DFT results

Task: estimate the PBE result for ordered Al0.125Ga0.875N in F-43m.
Answer: density 5.599 g/cm³, mean distance to the nearest neighbour 1.948 Å, lattice constant a 9.061 Å, mean distance from Al to its 4 nearest neighbours 1.918 Å and mean distance from Ga to its 4 nearest neighbours 1.968 Å

Q: What does PBE give for gallium aluminum indium nitride (Ga6AlInN8) in Pm?
A: The density is 5.760 g/cm³, the mean distance to the nearest neighbour is 1.959 Å, the lattice constant a is 5.283 Å, the lattice constant b is 3.246 Å, the lattice constant c is 11.30 Å and the β of the conventional cell is 90.05 °.

Q: What does PBEsol give for indium aluminum gallium nitride (InAlGa3N5) in P2/m?
A: The density is 7.123 g/cm³, the mean distance to the nearest neighbour is 2.115 Å, the lattice constant a is 5.236 Å, the lattice constant b is 3.022 Å, the lattice constant c is 12.53 Å and the β of the conventional cell is 98.02 °.

Q: What does PBEsol give for tantalum niobium vanadium nitride (Ta3Nb2VN6) in P321?
A: The density is 10.90 g/cm³, the mean distance to the nearest neighbour is 2.033 Å, the lattice constant a is 5.141 Å, the lattice constant c is 5.749 Å, the mean distance from Nb to its 3 nearest neighbours is 2.148 Å and the mean distance from V to its 3 nearest neighbours is 1.939 Å.

Task: estimate the PBEsol result for iron cobalt oxide (FeCo2O4) in Fd-3m.
Answer: density 6.034 g/cm³, mean distance to the nearest neighbour 1.919 Å, lattice constant a 8.059 Å and mean distance from Co to its 6 nearest neighbours 1.918 Å
In the lab, it shows a = 8.25 Å (spinel).

Task: estimate the PBE+D3(BJ) result for TaZrTeS3 in Pm.
Answer: density 6.267 g/cm³, mean distance to the nearest neighbour 2.542 Å, lattice constant a 6.107 Å, lattice constant b 3.519 Å, lattice constant c 6.116 Å and β of the conventional cell 90.88 °

Q: What does PBEsol give for intermetallic CoRhCu2Al8 in P422?
A: The density is 4.834 g/cm³, the mean distance to the nearest neighbour is 2.475 Å, the lattice constant a is 5.927 Å, the lattice constant c is 4.936 Å, the mean distance from Rh to its 10 nearest neighbours is 2.558 Å and the mean distance from Co to its 10 nearest neighbours is 2.476 Å.

Q: What does r²SCAN give for ellisite (Tl3AsS3) in R3m?
A: The density is 6.733 g/cm³, the mean distance to the nearest neighbour is 2.596 Å, the lattice constant a is 9.705 Å, the lattice constant c is 7.113 Å and the mean distance from S to its nearest neighbour is 2.259 Å.
Experiment gives it a density of 7.18 g/cm³ (ellisite, calculated from X-ray cell) and a = 9.571, c = 6.989 Å (single crystal, single-crystal diffraction).

Task: estimate the r²SCAN result for ordered Cs0.875K0.125F in Fm-3m.
Answer: density 4.442 g/cm³, mean distance to the nearest neighbour 2.925 Å, lattice constant a 11.88 Å, mean distance from Cs to its 6 nearest neighbours 2.989 Å and mean distance from K to its 6 nearest neighbours 2.849 Å

Q: What does PBE give for BaSrZrTiO6 in Pmmm?
A: The density is 5.566 g/cm³, the mean distance to the nearest neighbour is 2.183 Å, the lattice constant a is 4.116 Å, the lattice constant b is 5.771 Å, the lattice constant c is 5.777 Å and the mean distance from Ba to its 12 nearest neighbours is 2.908 Å.

Q: What does PBEsol give for ordered Cs0.25Rb1.75O in R3m?
A: The density is 3.599 g/cm³, the mean distance to the nearest neighbour is 2.736 Å, the lattice constant a is 8.373 Å, the lattice constant c is 18.12 Å, the mean distance from Cs to its 3 nearest neighbours is 2.813 Å and the mean distance from Rb to its 3 nearest neighbours is 2.736 Å.

Task: estimate the PBEsol result for Ga2ScAlP4 in I212121.
Answer: density 3.236 g/cm³, mean distance to the nearest neighbour 2.390 Å, lattice constant a 5.511 Å, lattice constant b 5.581 Å, lattice constant c 22.37 Å and mean distance from Al to its 4 nearest neighbours 2.374 Å

Q: What does PBE give for AuGaGeTe4 in I-4?
A: The density is 6.330 g/cm³, the mean distance to the nearest neighbour is 2.677 Å, the lattice constant a is 6.122 Å, the lattice constant c is 11.90 Å and the mean distance from Te to its 3 nearest neighbours is 2.702 Å.

Task: estimate the PBEsol result for tin hafnium titanium oxide (SnHfTi2O8) in P3m1.
Answer: density 2.699 g/cm³, mean distance to the nearest neighbour 1.823 Å, lattice constant a 6.099 Å, lattice constant c 9.951 Å, mean distance from Hf to its 4 nearest neighbours 1.933 Å and mean distance from Ti to its 4 nearest neighbours 1.802 Å

Q: What does PBE give for BaPb3S2O10 in Cm?
A: The density is 5.897 g/cm³, the mean distance to the nearest neighbour is 1.814 Å, the lattice constant a is 14.13 Å, the lattice constant b is 5.855 Å, the lattice constant c is 7.427 Å and the β of the conventional cell is 115.7 °.

Task: estimate the PBE result for scandium gallium oxide (ScGaO3) in C2/m.
Answer: density 4.433 g/cm³, mean distance to the nearest neighbour 1.909 Å, lattice constant a 12.97 Å, lattice constant b 3.198 Å, lattice constant c 6.013 Å and β of the conventional cell 102.4 °

Task: estimate the r²SCAN result for yttrium scandium indium nitride (Y7ScIn4N12) in I4/mmm.
Answer: density 6.490 g/cm³, mean distance to the nearest neighbour 2.369 Å, lattice constant a 4.802 Å, lattice constant c 28.73 Å, mean distance from Sc to its 6 nearest neighbours 2.366 Å and mean distance from Y to its 6 nearest neighbours 2.400 Å

Q: What does PBEsol give for aluminum indium oxide (AlInO3) in R32?
A: The density is 5.951 g/cm³, the mean distance to the nearest neighbour is 1.973 Å, the lattice constant a is 5.192 Å, the lattice constant c is 13.61 Å and the mean distance from Al to its 6 nearest neighbours is 1.954 Å.

Task: estimate the PBE result for In in I4/mmm.
Answer: density 7.038 g/cm³ and mean distance to the nearest neighbour 3.344 Å
Experimentally, it has a density of 7.3 g/cm³ (face-centred tetragonal, 293.2 K).

Q: What does PBE give for SnGeBi2Sb2Te8 in P2?
A: The density is 6.350 g/cm³, the mean distance to the nearest neighbour is 2.937 Å, the lattice constant a is 7.506 Å, the lattice constant b is 9.202 Å, the lattice constant c is 7.523 Å and the β of the conventional cell is 109.4 °.

Q: What does PBEsol give for HfPb2Si3N8 in C2?
A: The density is 7.467 g/cm³, the mean distance to the nearest neighbour is 1.813 Å, the lattice constant a is 9.815 Å, the lattice constant b is 7.035 Å, the lattice constant c is 6.717 Å and the β of the conventional cell is 130.8 °.

Q: What does PBEsol give for Na2LiSb in P63mc?
A: The density is 2.815 g/cm³, the mean distance to the nearest neighbour is 2.917 Å, the lattice constant a is 5.189 Å, the lattice constant c is 8.839 Å, the mean distance from Na to its 9 nearest neighbours is 3.255 Å and the mean distance from Li to its 9 nearest neighbours is 3.203 Å.

Task: estimate the r²SCAN result for intermetallic AgAu4In5 in Pm.
Answer: density 11.21 g/cm³, mean distance to the nearest neighbour 2.794 Å, lattice constant a 6.837 Å, lattice constant b 4.030 Å, lattice constant c 8.314 Å and β of the conventional cell 108.1 °

Task: estimate the PBE result for intermetallic Rh3CuPd2 in P-62m.
Answer: density 11.32 g/cm³, mean distance to the nearest neighbour 2.691 Å, lattice constant a 4.700 Å, lattice constant c 4.486 Å, mean distance from Cu to its 12 nearest neighbours 2.718 Å and mean distance from Pd to its 12 nearest neighbours 2.729 Å

Q: What does PBE give for aluminum indium gallium oxide (Al2InGaO6) in R3?
A: The density is 5.549 g/cm³, the mean distance to the nearest neighbour is 1.926 Å, the lattice constant a is 5.069 Å, the lattice constant c is 13.49 Å, the mean distance from In to its 6 nearest neighbours is 2.201 Å and the mean distance from Al to its 6 nearest neighbours is 1.955 Å.

Q: What does PBEsol give for SnGe3O8 in C222?
A: The density is 5.688 g/cm³, the mean distance to the nearest neighbour is 1.911 Å, the lattice constant a is 5.366 Å, the lattice constant b is 9.396 Å, the lattice constant c is 5.380 Å and the mean distance from Sn to its 6 nearest neighbours is 2.033 Å.

Task: estimate the PBEsol result for Zn2SnSiO6 in R-3.
Answer: density 6.047 g/cm³, mean distance to the nearest neighbour 1.923 Å, lattice constant a 5.029 Å, lattice constant c 28.10 Å and mean distance from Sn to its 6 nearest neighbours 2.050 Å

Q: What does r²SCAN give for Cs2SiCl2F4 in I4/mmm?
A: The density is 3.621 g/cm³, the mean distance to the nearest neighbour is 2.177 Å, the lattice constant a is 6.944 Å, the lattice constant c is 8.386 Å, the mean distance from F to its nearest neighbour is 1.685 Å and the mean distance from Cl to its nearest neighbour is 2.266 Å.

Task: estimate the PBEsol result for ordered Sn0.75Si0.25 in P-4m2.
Answer: density 5.190 g/cm³, mean distance to the nearest neighbour 2.676 Å, mean distance from Si to its 4 nearest neighbours 2.638 Å and mean distance from Sn to its 4 nearest neighbours 2.741 Å

Task: estimate the PBEsol result for CsRbB2C14 in Imm2.
Answer: density 2.655 g/cm³, mean distance to the nearest neighbour 1.634 Å, lattice constant a 5.057 Å, lattice constant b 11.54 Å, lattice constant c 8.748 Å and mean distance from Cs to its 12 nearest neighbours 3.289 Å

Task: estimate the rev-vdW-DF2 result for Si2WGeO8 in I-42m.
Answer: density 4.930 g/cm³, mean distance to the nearest neighbour 1.775 Å, lattice constant a 4.444 Å, lattice constant c 15.03 Å, mean distance from Ge to its 4 nearest neighbours 2.070 Å and mean distance from W to its 4 nearest neighbours 1.792 Å

Q: What does PBEsol give for Rb2CaSnCl5Br in Amm2?
A: The density is 2.961 g/cm³, the mean distance to the nearest neighbour is 2.847 Å, the lattice constant a is 5.398 Å, the lattice constant b is 10.85 Å, the lattice constant c is 11.24 Å and the mean distance from Ca to its 6 nearest neighbours is 2.711 Å.